{"compound": "PtMo3Nb4", "space_group": "Pmmm, No. 47", "method": "GGA-PBEsol", "lowest optical phonon frequency at Γ (imaginary shown as negative) [cm^-1]": 92.10}
{"compound": "WNa2O4", "space_group": "I-42m, No. 121", "method": "GGA-PBEsol", "lowest optical phonon frequency at Γ (imaginary shown as negative) [cm^-1]": 114.2, "average electronic part of the relative permittivity": 2.279, "directionally averaged long-wavelength refractive index": 1.510, "refractive index difference ne − no": 0.026, "measured": "WNa2O4 (Fd-3m): refractive index = 1.679 (powder, at 589 nm, grain immersion)"}